First-principles data

Ag1 F4 Li1 (001) (#14), 12.1-Å-thick slab
functional: DFT (PBEsol)
mean NN distance: 1.890 angstrom
film thickness (nucleus to nucleus): 10.47 angstrom
shortest interatomic contact: 1.795 angstrom

Fe1 Ni1 (100) (#12), 8.2-Å-thick slab
functional: PET-OMat-S (machine-learned potential)
E_surf: 2.05 J/m²

Al2 Ga1 In3 N6 (#156), point defect Si_{N} (next to 3 Al and 1 In), sublattice concentration 1/18
functional: r2SCAN+D3(BJ)
total magnetic moment per cell: 1 μ_B
maximum spin magnetic moment on a single atom: 0.203 μ_B

Cl5 K1 Na4 (#71), point defect V_{Na}× (site 1 of 2), 30 atoms per supercell
functional: PBE0
calculated largest gap near EF: 6.336 eV
calculated occupied-unoccupied gap: 0.000 eV
total magnetic moment per cell: 1 μ_B
maximum spin magnetic moment on a single atom: 0.129 μ_B

O4 Ti1 V1 (#65)
functional: DFT (PBEsol)
magnetic moment per atom: 0.17 μB/atom

Hf4 Se3 Te5 (#156), point defect Se_{i}×, supercell size: 36 atoms, reference: pure elements
functional: PET-OMat-S (machine-learned potential)
remark: doubtful: it includes the strain energy of another functional's geometry
E_f: 1.88 eV

In2 S1 Se1 (#160)
functional: DFT-LDA
remark: doubtful: it includes the strain energy of another functional's geometry
enthalpy of formation: -0.57 eV atom⁻¹

C2 Ge3 S2 (#143), point defect V_{S}× (3-fold site), 28 atoms per supercell
functional: DFT (PBEsol)
remark: doubtful: the cells may differ in a second way, such as a distortion that only some of them made, so their differences needn't come from the stated change
density of states N(E) averaged over approximately EF ± 0.4 eV: 0.195 states/eV per atom

Al3 In1 O6 (#146), point defect V_{Al}× (site 2 of 3), 40 atoms per supercell
functional: DFT (PBEsol)
average outward relaxation of the first-neighbor shell around the defect: 0.172 angstrom
maximum change in position of a host atom: 0.198 angstrom

Mg3 O5 Zn2 (110) (#139), 6.4-Å-thick slab
functional: B3LYP
calculated smallest direct gap: 4.550 eV

Hf3 Se8 Sn1 (#164), freestanding sheet, 1-layer
functional: r2SCAN+rVV10
work function φ: 6.06 eV

Si4 V1 W1 (010) (#65), 11.7-Å-thick slab
functional: DFT (PBEsol)
E_surf: 2.59 J/m²

K2Na2SiGeAs4 (C2)
functional: DFT (PBEsol)
remark: doubtful: it includes the strain energy of another functional's geometry
ΔH_mix relative to KNaGeAs2 (Ima2) and KNaSiAs2 (Ima2): 0.829 meV atom⁻¹

Al1 As3 Ga1 In1 (#6), point defect V_{As}× (site 2 of 6), supercell size: 24 atoms, reference: pure elements
functional: PBE+D4
remark: doubtful: it includes the strain energy of another functional's geometry
E_f: 2.90 eV

wurtzite GaN (P63mc), (10-10) surface, 11.0 Å film
functional: DFT-LDA
EA: 4.44 eV
expt.: electron affinity = 4.06 eV ((10-10) face, scanning tunnelling spectroscopy in vacuum)

Al1 In3 N6 Sc2 (#10)
functional: DFT-LDA
remark: doubtful: it includes the strain energy of another functional's geometry
ΔH_mix relative to Sc5AlN6 (P2/m) and In5AlN6 (P2/m): 55.02 meV atom⁻¹

Hf2ZrTiN4 (Pmm2), neutral N vacancy (site 1 of 4), 32-atom cell, from the pure elements
functional: DFT (PBE)
E_f: 3.35 eV

Al1 As3 Ba3 (#64), point defect V_{As}× (next to 1 Al), 28 atoms per supercell
functional: DFT (PBE)
average outward relaxation of the first-neighbor shell around the defect: -0.022 angstrom
maximum change in position of a host atom: 0.160 angstrom

Ge1 O8 Sn1 Ti2 (#160)
functional: DFT (PBEsol)
remark: doubtful: the cell and its end members may not have kept one structure
ΔH_mix relative to GeTi3O8 (R3m) and GeSn3O8 (R3m): -10.59 meV atom⁻¹

Ir2 Th1 (#227), point defect Lu_{Th}, sublattice concentration 1/8
functional: DFT (r2SCAN)
length of lattice vector a: 7.655 angstrom
mean dopant–neighbour distance over the 16 closest atoms: 3.173 angstrom
per-atom volume change ΔV/V0: -0.759 %

Mo1 Si4 W1 (#123), point defect Si_{Mo}×, 24 atoms per supercell
functional: optB88-vdW
density of states N(E) averaged over approximately EF ± 0.4 eV: 0.290 states/eV per atom

Sr2HfZrO6 (I4/m), (100) surface, 11.5 Å film
functional: DFT (r2SCAN)
E_vac − E_VBM: 6.22 eV

Ge1 S1 Se1 (#11), freestanding sheet, 2 ML
functional: vdW-DF-cx
calculated band gap: 0.00 eV

As2 K2 S6 Sn1 (#147), point defect Mg_{As}, sublattice concentration 1/6
functional: optB88-vdW
substitution energy E_sub: -0.57 eV